| Crystal | Space group | Case | Theory | V/N [Å³ per atom] | expt. |
|---|---|---|---|---|---|
| RhPt2Al3 | P4/mmm | - | HSE06 | 14.0 | - |
| MgSc2Pd3 | P4/mmm | - | HSE06 | 17.4 | - |
| NaLiPbGeS4 | I-4 | - | PBE0 | 22.1 | - |
| Sr2MgTeO6 | C2/m | - | r²SCAN+D3(BJ)-ATM | 12.3 | - |
| CoAuIn₃ | P3m1 | at 9 GPa | MACE-MPA-0 (machine-learned potential) | 18.6 | - |
| MgZrRh | P4/nmm | - | r2SCAN | 18.2 | - |
| NbTiCN | P-6m2 | - | PET-OMat-S (machine-learned potential) | 11.0 | - |
| CNH6F | R3m | +1% biaxial strain in the (0001) plane | HSE06+D3 | 8.2 | - |
| RuRh₂Pd | P4/mmm | - | SCAN | 13.8 | - |
| Mg6IrRh2Cu3 | C2/m | at 12 GPa | HSE06 | 13.6 | - |
| In₃Al₃NP₅ | P3m1 | [11̄00] axis strained uniaxially by +1.5% | r²SCAN+D4 | 21.3 | - |
| ZrCrN | P4/nmm | - | SCAN | 12.1 | - |
| SrBeSbH | P3m1 | -1.5% uniaxial strain along [0001] | r²SCAN+rVV10 | 18.9 | - |
| titanite-type CaGe₂O₅ | C2/c | (001) biaxial strain, ε = -1% | PBEsol | 11.3 | unstrained CaGe2O5 (P1): volume = 11.28 Å³/atom (diffraction) |
| YHfP₂ | R3̄m | - | r2SCAN | 20.0 | - |
| SnSi₃ | P6̄m2 | [0001] axis strained uniaxially by -0.5% | PBEsol | 23.1 | - |
| MgLa₂ZrO₆ | R3 | - | mBEEF | 13.3 | - |
| RbSrMg₄ | F4̄3m | - | LDA | 31.0 | - |
| ZrPt₂ | Immm | - | PET-MAD-S 1.6 (machine-learned potential) | 17.6 | - |
| MgCdSnSe₃ | Cm | - | PET-OMat-S (machine-learned potential) | 24.3 | - |
| Sc₃Ga₂Al₂N₇ | R3̄m | - | r2SCAN | 9.9 | - |
| CuAgCdSnS4 | I-4 | - | MACE-MPA-0 (machine-learned potential) | 23.4 | - |
| Ga₅AlN₂Sb₄ | P3m1 | - | PBEsol | 22.6 | - |
| TaNbWMn | Imm2 | - | r²SCAN+rVV10 | 15.5 | - |